DFT results

## ZrPt2O6 [P-31m]
hybrid DFT (HSE06) results
theoretical direct gap E_g,dir: 3.248 eV

## SrBe2PAs [I4mm]
DFT-PBEsol results
theoretical direct gap E_g,dir: 0.592 eV

## ordered Sc₀.₈Ga₀.₂N [I4/m, tetragonal], with the lattice vectors of Sc₄InN₅
DFT (LDA) results
theoretical direct gap E_g,dir: 1.302 eV

## MgSnPBi [I2₁2₁2₁, orthorhombic]
OFR2 results
remark: doubtful: the gap is so narrow that the bands may be crossed or inverted
theoretical direct gap E_g,dir: 0.058 eV

## gallium(III) sulfide (Ga₂S₃) [Imm2, orthorhombic]
evGW0@r2SCAN results
theoretical direct gap E_g,dir: 3.360 eV
observed: Ga2S3 (monoclinic, Cc): band gap = 3.05 eV (single crystal, 300 K, thermoreflectance)

## Zn5Se3STe [Cm]
evGW0@r2SCAN results
theoretical direct gap E_g,dir: 2.447 eV

## MgAg₂SiS₄ [I-42m, tetragonal], under 4 GPa pressure
DFT (r2SCAN) results
theoretical direct gap E_g,dir: 2.242 eV

## Mg₇Se₂Te₅ [R3m, rhombohedral], +5.4% shear deformation between [11-20] and [0001]
PBEsol+D3(BJ) results
theoretical direct gap E_g,dir: 1.843 eV

## Ba₃OS₂ [P-3m1, trigonal], ε_[1-100] = +0.8%, uniaxial
DFT (LDA) results
theoretical direct gap E_g,dir: 1.884 eV

## Ba₃Sr₄O₇ [Immm, orthorhombic], ε_[001] = -3.6%, uniaxial
DFT (r2SCAN) results
theoretical direct gap E_g,dir: 2.841 eV

## S [Cmme], at 2 GPa
TM results
theoretical direct gap E_g,dir: 1.036 eV

## Be₃Zn₂S₃Se₂ [R3m, rhombohedral]
DD-r2SCANH results
theoretical direct gap E_g,dir: 4.203 eV